DFT results

crystal; symmetry; case; theory; ionization energy [eV]; expt.
cubic AlN; F-43m; (110) surface plane, 6.2 Å slab; PBE; 5.73; AlN (P63mc): ionisation energy = 9.5 eV (air-exposed epitaxial film, unchanged after sputter and anneal, synchrotron ARUPS)
HgTe2Zn; R3m; (11-20) surface plane, 8.9 Å slab; PBEsol; 5.08; -
chalcostibite CuS2Sb; -; (100) surface plane, 12.0 Å slab; PBEsol; 5.10; CuS2Sb (Pnma): ionisation energy = 4.98 eV (XPS)
BN; P-6m2; 2D slab, 1-layer; LDA; 6.09; -
Hf3S4Se2; -; sheet; PBEsol; 5.81; -
cubic OSZr; -; (001) surface plane, 8.5 Å slab; PBEsol; 4.88; -
OZn; P42/mnm; (100) surface plane, 8.3 Å slab; PBEsol; 5.63; OZn (P63mc): ionisation energy = 7.82 eV (photoemission threshold)
β-GaAlO3; C2/m; (100) surface, 17.7 Å film; PBE; 6.82; -
Al2AsGaP2; Imm2; (010) surface plane, 11.7 Å slab; HSE06@PBE; 5.73; -
zinc-blende GeSi; -; (110) surface plane, 17.6 Å film with H-terminated surfaces; AM05; 4.28; -
orthorhombic GeS; Pnma; sheet, 3 layers; TPSS; 4.93; GeS (orthorhombic (GeS-type, Pnma)): ionisation energy = 5.7 eV (photoemission)
2H beta-GaSe; -; 2D slab, N = 2 layers; PBE+D3(BJ); 5.49; GaSe (P-6m2): ionisation energy = 5.4 eV (ultraviolet photoemission in ultrahigh vacuum)
AlGa2P3; -; thin film exposing the (010) face, film thickness ~12 Å, {110}-oriented with respect to the parent cubic axes, As in place of the outermost P; r2SCAN; 5.63; -
Ge2SiSn; I-42d; (110) surface plane, 8.4 Å film with H-terminated surfaces; r2SCAN; 4.67; -
Ag2AsKO4; I-42m; (100) surface plane, 14.7 Å slab; r2SCAN; 5.45; -
AlBNP; P3m1; (11-20) surface, 11.1 Å film; PBE; 4.98; -
As2GaIn2P; P3m1; (11-20) surface plane, 8.4 Å slab; r2SCAN; 5.32; -
beta-cristobalite O2Si; I-42d; (110) surface plane, 7.1 Å slab; PBE; 8.12; O2Si (amorphous): ionisation energy = 9.4 eV
InSe; R3m; sheet, 3 layers; rSCAN; 5.79; -
MgO2Zn; P3m1; (11-20) surface plane, 9.8 Å slab; WC; 5.75; -
SiSn; F-43m; (110) surface, 10.7 Å film, hydrogen-capped; HSE06@PBE; 4.83; -
BrCaH; P4/nmm; 2D slab, 1-layer; LDA; 6.87; -
CdSnTe2; R-3m; (11-20) surface plane, 8.9 Å slab; optB86b-vdW; 4.76; -
HfO4Ti; C2; (100) surface plane, 4.9 Å slab; PBEsol; 8.02; -